{"formula": "V4Co5Sb5", "sg": "I-4", "xc": "r2SCAN", "maximum phonon frequency [cm-1]": 346, "highest Γ-point LO phonon wavenumber [cm-1]": 346, "mean phonon frequency [cm-1]": 212, "Debye characteristic temperature from the first moment of the phonon spectrum [K]": 407, "largest gap in the phonon spectrum [cm-1]": 15, "energy of zero-point lattice vibrations [meV atom⁻¹]": 39.4}
{"formula": "wurtzite gallium arsenide", "sg": "No. 186", "xc": "r2SCAN", "maximum phonon frequency [cm-1]": 287, "highest Γ-point LO phonon wavenumber [cm-1]": 287, "mean phonon frequency [cm-1]": 181, "Debye characteristic temperature from the first moment of the phonon spectrum [K]": 348, "largest gap in the phonon spectrum [cm-1]": 0, "energy of zero-point lattice vibrations [meV atom⁻¹]": 33.7, "experiment": "GaAs (F-43m): zone-centre LO phonon = 8.8 THz, or 294 cm⁻¹ (single crystal, 298 K, intrinsic, coherent phonon reflectivity); GaAs (zinc blende, F-43m): Debye temperature = 360 K (calorimetric)"}
{"formula": "KSmSe₂", "sg": "No. 166", "xc": "r²SCAN+rVV10", "maximum phonon frequency [cm-1]": 208, "highest Γ-point LO phonon wavenumber [cm-1]": 208, "mean phonon frequency [cm-1]": 123, "Debye characteristic temperature from the first moment of the phonon spectrum [K]": 235, "largest gap in the phonon spectrum [cm-1]": 0, "energy of zero-point lattice vibrations [meV atom⁻¹]": 22.8}
{"formula": "In₂TeSe₄", "sg": "No. 87", "xc": "r²SCAN+rVV10", "maximum phonon frequency [cm-1]": 245, "mean phonon frequency [cm-1]": 126, "Debye characteristic temperature from the first moment of the phonon spectrum [K]": 242, "largest gap in the phonon spectrum [cm-1]": 0, "energy of zero-point lattice vibrations [meV atom⁻¹]": 23.5, "gravimetric heat capacity at constant volume (298 K) [kJ/(kg K)]": 0.250}
{"formula": "Na₂PdP₂O₇", "sg": "No. 15", "xc": "r2SCAN", "maximum phonon frequency [cm-1]": 1231, "highest Γ-point LO phonon wavenumber [cm-1]": 1230, "mean phonon frequency [cm-1]": 459, "Debye characteristic temperature from the first moment of the phonon spectrum [K]": 881, "largest gap in the phonon spectrum [cm-1]": 136, "energy of zero-point lattice vibrations [meV atom⁻¹]": 85.4}
{"formula": "LaNiSn₂", "sg": "No. 63", "xc": "r2SCAN", "maximum phonon frequency [cm-1]": 237, "mean phonon frequency [cm-1]": 127, "Debye characteristic temperature from the first moment of the phonon spectrum [K]": 244, "largest gap in the phonon spectrum [cm-1]": 20, "energy of zero-point lattice vibrations [meV atom⁻¹]": 23.7, "gravimetric heat capacity at constant volume (298 K) [kJ/(kg K)]": 0.221, "experiment": "Debye temperature = 258 K (calorimetric, low-temperature heat capacity)"}
{"formula": "Sr3O2(SO4)", "sg": "Cmc21", "xc": "r2SCAN", "maximum phonon frequency [cm-1]": 1137, "highest Γ-point LO phonon wavenumber [cm-1]": 1137, "mean phonon frequency [cm-1]": 372, "Debye characteristic temperature from the first moment of the phonon spectrum [K]": 714, "largest gap in the phonon spectrum [cm-1]": 348, "energy of zero-point lattice vibrations [meV atom⁻¹]": 69.2}
{"formula": "SrMnTeO6", "sg": "P312", "xc": "r²SCAN+U", "maximum phonon frequency [cm-1]": 718, "mean phonon frequency [cm-1]": 394, "Debye characteristic temperature from the first moment of the phonon spectrum [K]": 757, "largest gap in the phonon spectrum [cm-1]": 80, "energy of zero-point lattice vibrations [meV atom⁻¹]": 73.3, "gravimetric heat capacity at constant volume (298 K) [kJ/(kg K)]": 0.445}
{"formula": "phosphoric acid", "sg": "No. 14", "xc": "r²SCAN+rVV10", "maximum phonon frequency [cm-1]": 3530, "highest Γ-point LO phonon wavenumber [cm-1]": 3530, "mean phonon frequency [cm-1]": 924, "Debye characteristic temperature from the first moment of the phonon spectrum [K]": 1772, "largest gap in the phonon spectrum [cm-1]": 1350, "energy of zero-point lattice vibrations [meV atom⁻¹]": 171.8}
{"formula": "RaPH", "sg": "No. 160", "xc": "r²SCAN+rVV10", "maximum phonon frequency [cm-1]": 2210, "highest Γ-point LO phonon wavenumber [cm-1]": 2209, "mean phonon frequency [cm-1]": 426, "Debye characteristic temperature from the first moment of the phonon spectrum [K]": 818, "largest gap in the phonon spectrum [cm-1]": 1678, "energy of zero-point lattice vibrations [meV atom⁻¹]": 79.3}
{"formula": "La2(SeO3)3", "sg": "Pnma", "xc": "r2SCAN", "maximum phonon frequency [cm-1]": 862, "highest Γ-point LO phonon wavenumber [cm-1]": 862, "mean phonon frequency [cm-1]": 336, "Debye characteristic temperature from the first moment of the phonon spectrum [K]": 645, "largest gap in the phonon spectrum [cm-1]": 162, "energy of zero-point lattice vibrations [meV atom⁻¹]": 62.5}
{"formula": "Cd₅Se₄S", "sg": "No. 156", "xc": "r²SCAN+rVV10", "maximum phonon frequency [cm-1]": 290, "mean phonon frequency [cm-1]": 133, "Debye characteristic temperature from the first moment of the phonon spectrum [K]": 255, "largest gap in the phonon spectrum [cm-1]": 33, "energy of zero-point lattice vibrations [meV atom⁻¹]": 24.7, "gravimetric heat capacity at constant volume (298 K) [kJ/(kg K)]": 0.262}
{"formula": "NaMnSb", "sg": "P4/nmm", "xc": "r2SCAN", "maximum phonon frequency [cm-1]": 218, "highest Γ-point LO phonon wavenumber [cm-1]": 215, "mean phonon frequency [cm-1]": 132, "Debye characteristic temperature from the first moment of the phonon spectrum [K]": 253, "largest gap in the phonon spectrum [cm-1]": 0, "energy of zero-point lattice vibrations [meV atom⁻¹]": 24.6}
{"formula": "Hf₃Ni₄Sb₂As₂", "sg": "No. 121", "xc": "r2SCAN", "maximum phonon frequency [cm-1]": 271, "highest Γ-point LO phonon wavenumber [cm-1]": 267, "mean phonon frequency [cm-1]": 169, "Debye characteristic temperature from the first moment of the phonon spectrum [K]": 324, "largest gap in the phonon spectrum [cm-1]": 19, "energy of zero-point lattice vibrations [meV atom⁻¹]": 31.4}
{"formula": "SrMnO(BO₃)", "sg": "No. 62", "xc": "r²SCAN+U", "maximum phonon frequency [cm-1]": 1316, "highest Γ-point LO phonon wavenumber [cm-1]": 1313, "mean phonon frequency [cm-1]": 457, "Debye characteristic temperature from the first moment of the phonon spectrum [K]": 877, "largest gap in the phonon spectrum [cm-1]": 244, "energy of zero-point lattice vibrations [meV atom⁻¹]": 85.0}
{"formula": "LaGeSbO6", "sg": "P312", "xc": "r2SCAN", "maximum phonon frequency [cm-1]": 722, "highest Γ-point LO phonon wavenumber [cm-1]": 721, "mean phonon frequency [cm-1]": 379, "Debye characteristic temperature from the first moment of the phonon spectrum [K]": 728, "largest gap in the phonon spectrum [cm-1]": 21, "energy of zero-point lattice vibrations [meV atom⁻¹]": 70.6}